Calculated properties

| Compound | Symmetry | Case | Functional | Remark | Result | measured |
|---|---|---|---|---|---|---|
| trigonal MnTiBr₄ | P3̄m1 | double counting: following, kelvin: 600 | PBEsol+DMFT at 600 K, paramagnetic | - | computed energy gap of the paramagnetic state from dynamical mean-field theory 1.2 eV; max. long-lived local moment m_z (DMFT, PM phase) 4.9 μB; largest instantaneous local magnetic moment along one axis from DMFT 4.88 μB | - |
| trigonal Mg₃NiMn₂O₆ | P3̄m1 | double counting: following, kelvin: 600 | PBEsol+DMFT at 600 K, paramagnetic | - | computed energy gap of the paramagnetic state from dynamical mean-field theory 4.1 eV; max. long-lived local moment m_z (DMFT, PM phase) 4.8 μB; largest instantaneous local magnetic moment along one axis from DMFT 4.85 μB | - |
| YCrO3 | Pnma | double counting: following, kelvin: 600 | PBEsol+DMFT at 600 K, paramagnetic | - | computed energy gap of the paramagnetic state from dynamical mean-field theory 2.6 eV; max. long-lived local moment m_z (DMFT, PM phase) 2.9 μB; largest instantaneous local magnetic moment along one axis from DMFT 3.03 μB | - |
| SrCoGe2O6 | R-3 | double counting: following, kelvin: 600 | PBEsol+DMFT at 600 K, paramagnetic | - | computed energy gap of the paramagnetic state from dynamical mean-field theory 3.8 eV; max. long-lived local moment m_z (DMFT, PM phase) 2.9 μB; largest instantaneous local magnetic moment along one axis from DMFT 2.90 μB | - |
| triclinic CdFeO₃ | P1̄ | double counting: following, kelvin: 600 | PBEsol+DMFT at 600 K, paramagnetic | - | computed energy gap of the paramagnetic state from dynamical mean-field theory 0.6 eV; max. long-lived local moment m_z (DMFT, PM phase) 3.9 μB; largest instantaneous local magnetic moment along one axis from DMFT 3.97 μB | - |
| orthorhombic Mn₂O₃ | Ibca | double counting: following, kelvin: 600 | PBEsol+DMFT at 600 K, paramagnetic | - | computed energy gap of the paramagnetic state from dynamical mean-field theory 1.2 eV; max. long-lived local moment m_z (DMFT, PM phase) 3.9 μB; largest instantaneous local magnetic moment along one axis from DMFT 4.00 μB | Mn2O3 (ζ, perovskite, P-1): band gap 0.45 eV (direct) |
| orthorhombic LaMnO₃ | Pnma | double counting: following, kelvin: 600 | PBEsol+DMFT at 600 K, paramagnetic | - | computed energy gap of the paramagnetic state from dynamical mean-field theory 0.0 eV; max. long-lived local moment m_z (DMFT, PM phase) 3.9 μB; largest instantaneous local magnetic moment along one axis from DMFT 3.99 μB | LaMnO3 (orthorhombic perovskite, Pnma): band gap 1.3 eV |
| Sr7Mn7O19 | P2/m | double counting: following, kelvin: 600 | PBEsol+DMFT at 600 K, paramagnetic | - | computed energy gap of the paramagnetic state from dynamical mean-field theory 1.2 eV; max. long-lived local moment m_z (DMFT, PM phase) 3.8 μB; largest instantaneous local magnetic moment along one axis from DMFT 3.93 μB | - |
| orthorhombic Mn₅O₈ | Imm2 | double counting: following, kelvin: 600 | PBEsol+DMFT at 600 K, paramagnetic | - | computed energy gap of the paramagnetic state from dynamical mean-field theory 1.6 eV; max. long-lived local moment m_z (DMFT, PM phase) 4.8 μB; largest instantaneous local magnetic moment along one axis from DMFT 4.82 μB | - |
| monoclinic SrCo(TeO₃)₂ | P2₁/c | double counting: following, kelvin: 600 | PBEsol+DMFT at 600 K, paramagnetic | - | computed energy gap of the paramagnetic state from dynamical mean-field theory 3.3 eV; max. long-lived local moment m_z (DMFT, PM phase) 2.9 μB; largest instantaneous local magnetic moment along one axis from DMFT 2.91 μB | - |
| monoclinic Co₂TiI₇ | C2/m | double counting: following, kelvin: 600 | PBEsol+DMFT at 600 K, paramagnetic | probably too wide | computed energy gap of the paramagnetic state from dynamical mean-field theory 1.0 eV | - |
| monoclinic Mn(HCO₃)₂ | C2/c | double counting: following, kelvin: 600 | PBEsol+DMFT at 600 K, paramagnetic | - | computed energy gap of the paramagnetic state from dynamical mean-field theory 5.3 eV; max. long-lived local moment m_z (DMFT, PM phase) 4.9 μB; largest instantaneous local magnetic moment along one axis from DMFT 4.90 μB | - |
| hexagonal K₆VBiTe₃ | P6₃mc | double counting: following, kelvin: 600 | PBEsol+DMFT at 600 K, paramagnetic | - | computed energy gap of the paramagnetic state from dynamical mean-field theory 0.5 eV; max. long-lived local moment m_z (DMFT, PM phase) 2.4 μB; largest instantaneous local magnetic moment along one axis from DMFT 2.74 μB | - |
| MnAl2O4 spinel | Fd-3m | double counting: following, kelvin: 600 | PBEsol+DMFT at 600 K, paramagnetic | - | computed energy gap of the paramagnetic state from dynamical mean-field theory 5.0 eV; max. long-lived local moment m_z (DMFT, PM phase) 4.8 μB; largest instantaneous local magnetic moment along one axis from DMFT 4.84 μB | - |
| rhombohedral CrCl3 | R-3 | double counting: following, kelvin: 600 | PBEsol+DMFT at 600 K, paramagnetic | - | computed energy gap of the paramagnetic state from dynamical mean-field theory 2.0 eV; max. long-lived local moment m_z (DMFT, PM phase) 3.0 μB; largest instantaneous local magnetic moment along one axis from DMFT 3.21 μB | CrCl3 (R-3): optical gap 1.76 eV (single crystal, low-temperature absorbance) |
| monoclinic FeBr₂ | C2/m | double counting: following, kelvin: 600 | PBEsol+DMFT at 600 K, paramagnetic | - | computed energy gap of the paramagnetic state from dynamical mean-field theory 3.2 eV; max. long-lived local moment m_z (DMFT, PM phase) 3.9 μB; largest instantaneous local magnetic moment along one axis from DMFT 3.90 μB | - |